Computed values

* cubic Cl2KTl [Fm-3m]: DFT-PBEsol (remark: without LO-TO splitting) highest Γ-point phonon frequency 136 cm-1
* monoclinic ordered In0.5Ga0.5Sb [Pm], neutral indium monovacancy (V_In) (site 3 of 3), supercell size: 24 atoms: DFT-HSE06 computed HOMO-LUMO gap 0.000 eV
* triclinic BiSe4Te [P-1], substitutional lead on the bismuth site (Pb_Bi), 1/6 substitution: OFR2 (remark: doubtful: it includes the strain energy of another functional's geometry) energy of substitution 0.15 eV
* tetragonal Bi4Sc5Te [I4/mmm]: DFT-PBEsol density of states within about 0.4 eV of the Fermi energy 0.347 states/eV per atom
* okayamalite (B2Ca2O7Si), (100) slab, 7.1 Å thick layer: DFT-PBEsol electron affinity (EA) 1.27 eV
* (100)-oriented tetragonal Ag2BaZn2 surface [I4/mmm], 4.7 Å thick layer: DFT-r2SCAN γ_surf 0.70 J/m²
* Ag2CdSiS3Te [Cm], (010) surface, 11.8 Å film: optB88-vdW (remark: doubtful: it includes the strain energy of another functional's geometry) γ_surf 0.50 J/m²
* hexagonal AsBeLi [P63mc], neutral antisite beryllium on the lithium sublattice (Be_Li), 72-atom supercell, referenced to the pure elements: PET-OMat-S (machine-learned potential) energy of formation 2.39 eV
* hexagonal Ag3Sr7 [P63mc], substitutional lithium on the silver site (Li_Ag), 8.33% Li-doped: DFT-r2SCAN cell length a 11.34 Å, c lattice constant 7.374 Å, average nearest-neighbor distance at the 6-coordinate dopant site 3.474 Å, per-atom volume change ΔV/V0 1.161 %
* Co3Ni4Al7 [Pm], neutral Co-on-Ni antisite (site 1 of 4), 28-atom cell: HSE12s (remark: doubtful: the cells may be in different spin or electronic states, so their differences needn't come from the stated change) density of states within about 0.4 eV of the Fermi energy 0.207 states/eV per atom
* tetragonal BrH4Sb [P4/nmm]: rev-vdW-DF2 cell volume per atom 15.0 A^3/atom
* rhombohedral potassium hexafluoroiridate(V) [R-3m], (11-20) slab, 3.8 Å thick layer: r²SCAN+rVV10 ionisation energy 7.21 eV
* RbCaCl3 [P4/mbm], (101) surface, 8.7 Å film: DFT-HSE06 average nearest-neighbor distance 2.736 Å, film thickness measured between the outermost atomic centers 8.323 Å, minimum distance between any two atoms 2.546 Å
* SnGe14Si [R3m], neutral Ge vacancy (site 4 of 14), 48-atom cell, from the pure elements: r²SCAN+rVV10 (remark: doubtful: it includes the strain energy of another functional's geometry) energy of formation 2.57 eV
* orthorhombic AlAs2In3Sb2 [Pmm2], neutral aluminum monovacancy (V_Al), 32-atom supercell, referenced to the pure elements: DFT-PBEsol energy of formation 2.54 eV
* TaNb4 [I4/m]: DFT-r2SCAN density of states within about 0.4 eV of the Fermi energy 1.365 states/eV per atom
* cubic LiNiScSi [F-43m], neutral antisite lithium on the silicon sublattice (Li_Si), 32-atom supercell, referenced to the pure elements: vdW-DF2 energy of formation 2.18 eV
* (100)-oriented tetragonal Co2Ge2Y surface [P4/nmm], 4.0 Å thick layer: SG4 work function 4.07 eV
* (110)-oriented orthorhombic Fe2O6PbSn surface [Pmn21], 8.9 Å thick layer: DFT-r2SCAN (remark: not the ground state) net spin moment 0.90 μ_B/atom
* (100)-oriented orthorhombic FeLaSi2 surface [Cmcm], 4.1 Å thick layer: DFT-PBEsol work function 3.49 eV
* tetragonal AuRu2Y3 [P4/mmm], substitutional copper on the gold site (Cu_Au), 1/4 substitution: SOGGA (remark: doubtful: it includes the strain energy of another functional's geometry) energy of substitution 1.26 eV
* NaAg2AlF6 [R-3], neutral Li interstitial, 30-atom cell: DFT-r2SCAN maximum host-atom displacement 0.571 Å
* rhombohedral indium oxide: DFT-HSE06 cell length a 5.492 Å, c lattice constant 14.56 Å; vs experimental value: a = 5.49, c = 14.52 Å (corundum type)
* tetragonal FeLaP2Ru [I-4m2], substitutional hafnium on the lanthanum site (Hf_La), 1/5 substitution: DFT-r2SCAN energy of substitution 2.52 eV
* (001)-oriented tetragonal Re4Si2Y surface [P42/mnm], 10.3 Å thick layer: DFT-r2SCAN average nearest-neighbor distance 2.504 Å, film thickness measured between the outermost atomic centers 8.436 Å, minimum distance between any two atoms 2.361 Å
* rhombohedral gallium(II) sulfide [R-3m], substitutional vanadium on the sulfur site, 25% V-doped: HSE06+D3(BJ) (remark: doubtful: the moment doesn't fit the electron count, so bands are partly filled on this k-mesh) computed HOMO-LUMO gap 0.000 eV, total spin magnetic moment of the cell 1.16 μB, maximum atom-resolved spin moment 1.737 μB
* monoclinic Cl2Co2O3Te [P21/m]: r²SCAN+rVV10 cell length a 5.058 Å, b 6.660 Å, c lattice constant 8.050 Å, ρ_calc 4.644 g/cm^3, average nearest-neighbor distance 2.047 Å, conventional unit-cell parameter β 106.1 degrees; vs experimental value: a = 5.047, b = 6.633, c = 8.345 Å (single crystal, single-crystal diffraction, on the paper's own axes)
* orthorhombic N7NbTa6 [Amm2], neutral nitrogen interstitial (N_i), supercell size: 28 atoms: HISS density of states within about 0.4 eV of the Fermi energy 0.114 states/eV per atom
* orthorhombic magnesium oxide [Ibam], substitutional nitrogen on the oxygen site (N_O) (site 1 of 3), 1/24 substitution: r²SCAN+rVV10 computed largest gap near EF 1.865 eV, computed HOMO-LUMO gap 1.397 eV; vs experimental value: undoped MgO (magnesia, Fm-3m): band gap = 7.8 eV
* (11-20)-oriented trigonal Cu2InLaO4 surface [P-3m1], 7.2 Å thick layer: HSE12s+SOC (remark: doubtful: it includes the strain energy of another functional's geometry) γ_surf 0.54 J/m²
* Hf2NbS3Te3 [P3m1]: DFT (LDA) density of states within about 0.4 eV of the Fermi energy 0.434 states/eV per atom
* KYIn2Cl6 [R3], Ti substituting for Y, 1 in 4: DFT-PBEsol cell length a 7.590 Å, c lattice constant 18.74 Å, average nearest-neighbor distance at the 6-coordinate dopant site 2.418 Å, per-atom volume change ΔV/V0 -2.817 %